Heusler Pd2MnSn: calculated and measured properties

### Lattice constant a
| source | value | notes |
|---|---|---|
| DFT-r2SCAN | 6.391 Å | calculated |
| DFT (LDA) | 6.251 Å | calculated |
| vdW-DF2 | 6.633 Å | calculated |
| vdW-DF3-opt2 | 6.367 Å | calculated |
| DFT-PBEsol | 6.32 Å | calculated |
| DFT-PBE | 6.424 Å | calculated |
| r2SCANh | 6.397 Å | calculated |
| rVV10 | 6.464 Å | calculated |
| OFR2 | 6.339 Å | calculated |
| DFT-HSE06 | 6.422 Å | calculated |
| rev-vdW-DF2 | 6.376 Å | calculated |
| r2SCAN0 | 6.401 Å | calculated |
| revPBE+D3 | 6.313 Å | calculated |
| PBE0 | 6.425 Å | calculated |
| lab | 6.38 Å | L21, 298 K |
| lab | 6.383 Å | diffraction |

### Volume
| source | value | notes |
|---|---|---|
| DFT-PBEsol | 15.79 Å³/atom | calculated |
| PBE0 | 16.58 Å³/atom | calculated |
| DFT-r2SCAN | 16.3 Å³/atom | calculated |
| MACE-MPA-0 (machine-learned potential) | 16.53 Å³/atom | calculated |
| vdW-DF-cx | 15.9 Å³/atom | calculated |
| MS2 | 16.16 Å³/atom | calculated |
| HSE06+D3 | 15.76 Å³/atom | calculated |
| BLYP | 17.58 Å³/atom | calculated |
| DFT (LDA) | 15.27 Å³/atom | calculated |
| DFT-HSE06 | 16.53 Å³/atom | calculated |
| r2SCAN0 | 16.39 Å³/atom | calculated |
| rev-vdW-DF2 | 16.2 Å³/atom | calculated |
| optPBE-vdW | 16.72 Å³/atom | calculated |
| DFT-PBE | 16.57 Å³/atom | calculated |
| lab | 16.25 Å³/atom | diffraction |

### Net moment
| source | value | notes |
|---|---|---|
| DFT-PBE | 1.048 μB/atom | calculated |
| BEEF-vdW | 1.075 μB/atom | calculated |
| r2SCAN+D3 | 1.09 μB/atom | calculated |
| LAK | 1.097 μB/atom | calculated |
| optB86b-vdW | 1.027 μB/atom | calculated |
| DFT-HSE06 | 1.138 μB/atom | calculated |
| DFT-PBEsol | 1.028 μB/atom | calculated |
| r2SCAN+rVV10 | 1.088 μB/atom | calculated |
| optB86b-vdW+SOC | 1.032 μB/atom | calculated |
| rev-vdW-DF2 | 1.032 μB/atom | calculated |
| PBE0 | 1.157 μB/atom | calculated |
| DFT-r2SCAN | 1.095 μB/atom | calculated |
| MS2 | 1.077 μB/atom | calculated |
| OFR2 | 1.05 μB/atom | calculated |
| lab | 1.05 μB | saturation moment per atom, ground state |